Computed values

| crystal | symmetry | case | theory | remark | result | expt. |
|---|---|---|---|---|---|---|
| Pb2ZnO2Cl2 | C2/m | - | rVV10 | - | K_0 47 GPa | - |
| Na2YBiSe4 | P2/m | - | HSE06 | - | ρ_calc 5.200 g/cm3; mean nearest-neighbour distance 2.928 angstrom; lattice parameter along the a axis 7.239 angstrom; cell length b 4.158 angstrom; c lattice constant 7.400 angstrom; β (conventional cell) 108.9 deg | - |
| ordered Cs0.5Rb0.5NaTiO3 | Amm2 | - | MACE-MPA-0 (machine-learned potential) | - | shear modulus (VRH average) 15.88 GPa; isotropic Young's modulus in the Voigt–Reuss–Hill (VRH) scheme 43.11 GPa; highest zone-center phonon frequency of the computed cell 766.8 cm-1; Voigt-Reuss-Hill Poisson ratio ν_VRH 0.357; polycrystalline longitudinal elastic wave velocity v_l 4.267 km s⁻¹; polycrystalline shear wave velocity 2.010 km s⁻¹ | - |
| Y2NiSi | Amm2 | - | PBEsol | - | formation energy from the elements -0.67 eV per atom | - |
| titanite-type CaGe2O5 | C2/c | -2% [010] uniaxial strain | r2SCAN | - | calculated smallest direct gap 3.584 eV | - |
| Sr2YNbO6 | C2/m | - | r2SCAN | - | calculated smallest direct gap 3.828 eV | Sr2YNbO6 (P21/c): band gap 3.9 eV (powder, diffuse reflectance) |
| TaHfVN3 | P-6 | - | r²SCAN+SOC | - | formation energy from the elements -1.27 eV per atom | - |
| rock salt TiN | - | biaxially strained by -2% in the (111) plane | HSE06 | without LO-TO splitting | top zone-centre optical mode 582 cm-1 | - |
| H2SO4 | C2/c | under 3 GPa pressure | r²SCAN+D3(BJ) | - | cell length b 4.311 angstrom; ρ_calc 2.495 g/cm3; mean nearest-neighbour distance 1.184 angstrom; d_min(O–first shell) 1.001 angstrom; first-shell O bond distance (max.) 1.428 angstrom | H2SO4 (C2/c): a = 8.181, b = 4.696, c = 8.563 Å (113 K, diffraction, on the paper's own axes) |
| Ta2WTi3 | Amm2 | - | EAM (force field) | - | shear modulus (VRH average) 57.25 GPa; isotropic Young's modulus in the Voigt–Reuss–Hill (VRH) scheme 153.4 GPa; Voigt-Reuss-Hill Poisson ratio ν_VRH 0.340; polycrystalline longitudinal elastic wave velocity v_l 4.649 km s⁻¹; polycrystalline shear wave velocity 2.290 km s⁻¹; Debye temperature Θ_D from the average sound velocity 295.0 K | - |
| Mg2CdZnS4 | Cm | - | SevenNet-0 (machine-learned potential) | - | formation energy from the elements -1.06 eV per atom | - |
| LiNbO3-type ZnTiO3 | - | - | HISS | - | calculated energy gap 5.39 eV | ZnTiO3 (R-3): band gap 3.1 eV |
| ordered Ba0.5Sr0.5F | R-3m | biaxially strained by +3% in the (0001) plane | HSE12s | - | ΔE vs. the undeformed cell 10.41 meV/atom; mean biaxial stress (tension positive) 1.881 GPa | - |
| Pb7Ge4Si | P3m1 | - | LDA | - | formation energy from the elements 0.37 eV per atom | - |
| In4GaAs4Sb | I-4m2 | +1.5% biaxial strain in the (001) plane, other dimensions held | PBE0 | - | calculated smallest direct gap 0.434 eV | - |
| MnHfH6 | R-3m | - | r2SCAN | - | net magnetization 0.12 μ_B/atom | - |
| BaRhCoP2 | I-4m2 | lattice fixed to that of BaRhCoAs2 | PBEsol | - | calculated energy gap 0.00 eV | - |
| BaSr7Ge16 | Pm | on the lattice of BaSr7Si16 | HSE06 | - | calculated smallest direct gap 0.810 eV | - |
| MgZnCd5Te7 | Cm | under 2 GPa pressure | PBEsol | without LO-TO splitting | top zone-centre optical mode 272 cm-1 | - |
| Hf2Pd3Ag | P4mm | - | HSEsol | - | calculated energy gap 0.00 eV | - |
| Mg2TeF2 | I4/mmm | - | HSE06 | - | N(E) within ~0.2 eV of E_F 0.086 states/eV per atom | - |
| Cs2Li2Cd2Te3Se | C2 | - | PET-OMat-S (machine-learned potential) | - | volume per atom 34.0 Å3/atom | - |
| Hg6S3Se2Te | R3m | - | PBEsol | - | elastic constant C44 11.85 GPa; Voigt-Reuss-Hill Poisson ratio ν_VRH 0.377; polycrystalline longitudinal elastic wave velocity v_l 3.014 km s⁻¹; polycrystalline shear wave velocity 1.341 km s⁻¹; Debye temperature Θ_D from the average sound velocity 148.5 K | - |
| PdGeS4 | P2/m | - | r2SCAN | - | electron band mass 0.36 m0 | - |
| LaMnFeSi2 | I-4m2 | - | optB86b-vdW | - | N(E) within ~0.2 eV of E_F 0.561 states/eV per atom; spin polarisation in the vicinity of the Fermi level 13.49 %; maximum local spin moment 2.832 Bohr magnetons | - |
| AgBa2TlI6 | R3 | - | r2SCAN | - | volume per atom 46.9 Å3/atom | - |
| ordered Mg0.25Zn0.75F2 | Immm | - | HSE06 | - | calculated energy gap 6.70 eV | - |
| MgSnF6 | R-3 | - | PBEsol | without LO-TO splitting | top zone-centre optical mode 612 cm-1 | - |
| Li3AgCl4 | R3m | +1% biaxial strain in the (0001) plane | BLYP | - | volume per atom 24.8 Å3/atom | - |
| chalcopyrite MgGeAs2 | - | under 3 GPa pressure | PET-OMat-S+D3(BJ) (machine-learned potential) | - | frequency of the lowest Γ-point optical mode (negative values denote imaginary frequencies) 49.84 cm-1 | - |
| NbFeIr6 | P-6m2 | - | LDA | not the ground state | net magnetization 0.33 μ_B/atom | - |
| Ca2Zn2Sb2O | P6_3/mmc | - | PBEsol | - | K_0 59 GPa | - |